{"compound": "MgSc6Hf(AsO4)8", "space_group": "I-42m", "method": "r²SCAN", "modulus of rigidity [GPa]": 75, "Young modulus [GPa]": 195}
{"compound": "Lu2HfSnS6", "space_group": "C2/m", "method": "r2SCAN+rVV10", "modulus of rigidity [GPa]": 33, "Young modulus [GPa]": 80}
{"compound": "Mg₂₆O₂₅", "space_group": "R3̄", "method": "r²SCAN", "modulus of rigidity [GPa]": 128, "Young modulus [GPa]": 303}
{"compound": "La₃InO₆", "space_group": "P2₁/c", "method": "r²SCAN", "modulus of rigidity [GPa]": 45, "Young modulus [GPa]": 121}
{"compound": "NaBa₂La₅Zn₁₆Al₈", "space_group": "P4/mmm", "method": "r2SCAN+rVV10", "modulus of rigidity [GPa]": 31, "Young modulus [GPa]": 74}
{"compound": "Ti13Se12S14", "space_group": "P-3m1", "method": "LDA", "modulus of rigidity [GPa]": 35, "Young modulus [GPa]": 86}
{"compound": "NbPd₃", "space_group": "Pmmn", "method": "r²SCAN", "modulus of rigidity [GPa]": 73, "Young modulus [GPa]": 196}
{"compound": "CsBa₃Sc₁₂Ge₄N₉", "space_group": "P4/nmm", "method": "r²SCAN", "modulus of rigidity [GPa]": 37, "Young modulus [GPa]": 90}
{"compound": "copper indium diselenide (CuInSe₂)", "space_group": "P3m1", "method": "r2SCAN+rVV10", "modulus of rigidity [GPa]": 10, "Young modulus [GPa]": 30, "expt.": "CuInSe2 (I-42d): shear modulus = 21.81 GPa (polycrystal, 295 K, from pulse-echo speeds of sound); CuInSe2 (chalcopyrite, I-42d): Young's modulus = 68.8 GPa (ultrasound)"}
{"compound": "Cs₂LaSb₄O₁₂F", "space_group": "R3̄", "method": "r2SCAN+rVV10", "modulus of rigidity [GPa]": 25, "Young modulus [GPa]": 63}
{"compound": "Pd₃SbS₅", "space_group": "P2₁2₁2₁", "method": "r²SCAN", "modulus of rigidity [GPa]": 29, "Young modulus [GPa]": 75}
{"compound": "BaLaPdAu", "space_group": "Pmmn", "method": "r2SCAN+rVV10", "modulus of rigidity [GPa]": 16, "Young modulus [GPa]": 43}
{"compound": "RbLiMg2Al2V4Si16O48", "space_group": "P-1", "method": "r²SCAN", "modulus of rigidity [GPa]": 23, "Young modulus [GPa]": 58}
{"compound": "Nb₄WSi₃", "space_group": "I4/mcm", "method": "r²SCAN", "modulus of rigidity [GPa]": 120, "Young modulus [GPa]": 305}
{"compound": "CaNiGe", "space_group": "P21/c", "method": "r²SCAN", "modulus of rigidity [GPa]": 29, "Young modulus [GPa]": 76}
{"compound": "Ni3BeSi2", "space_group": "P212121", "method": "r²SCAN", "modulus of rigidity [GPa]": 102, "Young modulus [GPa]": 263}
{"compound": "NASICON-type SrTi₄(PO₄)₆", "method": "r2SCAN+U", "modulus of rigidity [GPa]": 55, "Young modulus [GPa]": 131}
{"compound": "Pt₃Zn₇", "space_group": "Imm2", "method": "r²SCAN", "modulus of rigidity [GPa]": 42, "Young modulus [GPa]": 112}
{"compound": "Ba₂Pt₃", "space_group": "Cmce", "method": "r2SCAN+rVV10", "modulus of rigidity [GPa]": 27, "Young modulus [GPa]": 74}
{"compound": "Gd₂CrSiO₈", "space_group": "I4̄m2", "method": "r²SCAN", "modulus of rigidity [GPa]": 52, "Young modulus [GPa]": 139}
{"compound": "Y₃O₄F", "space_group": "R3̄m", "method": "r²SCAN", "modulus of rigidity [GPa]": 57, "Young modulus [GPa]": 152}
{"compound": "Ta₂N₃", "space_group": "P4̄m2", "method": "r²SCAN", "modulus of rigidity [GPa]": 197, "Young modulus [GPa]": 500}
{"compound": "CdIn₂GeN₄", "space_group": "P4̄2m", "method": "r2SCAN+rVV10", "modulus of rigidity [GPa]": 61, "Young modulus [GPa]": 162}
{"compound": "NiPt₂Te₃", "space_group": "C2/m", "method": "r²SCAN", "modulus of rigidity [GPa]": 17, "Young modulus [GPa]": 45}